Simulation summary

crystal & symmetry & case & theory & remark & result & experiment \\
\hline
intermetallic BaYLi$_2$ & P4/mmm, tetragonal & - & PBEsol & - & calculated band gap 0.00 eV & - \\
BeZnSi$_2$SbP$_3$ & P1, triclinic & - & HSE06 & doubtful & mean electron mass 0.36 electron masses & - \\
pyrochlore La2Hf2O7 & Fd-3m & - & AM05 & - & volume 13.9 Å³ per atom & - \\
ZrTiOSe & P$\bar{6}$m2, hexagonal & - & HISS & - & density of states within about 0.2 eV of the Fermi level 0.523 states/eV per atom & - \\
Cu$_3$BiS$_2$Te$_2$ & Cmm2, orthorhombic & - & MS-PBEl & doubtful: it includes the strain energy of another functional's geometry & energy of formation 0.10 eV per atom & - \\
intermetallic Mg$_2$Y$_3$Sc & P4/mmm, tetragonal & +3% axial strain in the [100] direction & PET-OMAD-S (machine-learned potential) & without LO-TO splitting & top optical phonon 216 cm⁻¹ & - \\
tin germanide (SnGe) & P$\bar{3}$m1, trigonal & 1 GPa & PBEsol & - & volume 28.1 Å³ per atom & - \\
Si$_3$P$_4$ & P6$_3$/m, hexagonal & - & PBEsol & - & volume 21.2 Å³ per atom & - \\
Li2H4O2BrI & Pmm2 & +0.5% uniaxial strain along [001] & evGW@r2SCAN & - & calculated smallest direct gap 7.182 eV & - \\
intermetallic Sr$_2$RuGa & R3m, rhombohedral & under biaxial strain of +1.5% in the (0001) plane & HSE06 & - & calculated band gap 0.00 eV & - \\
zinc-blende MgSe & F$\bar{4}$3m, cubic & under biaxial strain of +2.4% in the (001) plane & PBEsol & without LO-TO splitting & top optical phonon 270 cm⁻¹ & - \\
intermetallic AgPd & P4/nmm, tetragonal & 2:2 superlattice & HSE12s & - & density of states within about 0.4 eV of the Fermi level 0.388 states/eV per atom & - \\
Au$_2$In$_2$Se$_3$S & Pm, monoclinic & - & r2SCAN+D3(BJ) & without LO-TO splitting & top optical phonon 339 cm⁻¹ & - \\
intermetallic Sr$_2$Pd & I4/mmm, tetragonal & - & r2SCAN & - & volume 34.7 Å³ per atom & - \\
intermetallic IrCuGa$_4$ & P4/mmm, tetragonal & - & r2SCAN & - & energy of formation -0.26 eV per atom & - \\
molybdenum nitride (MoN) & P6$_3$/mmc, hexagonal & 6 GPa & optB86b-vdW & - & volume 9.8 Å³ per atom & MoN (P63mc) at ambient pressure: volume 10.01 Å³/atom (diffraction) \\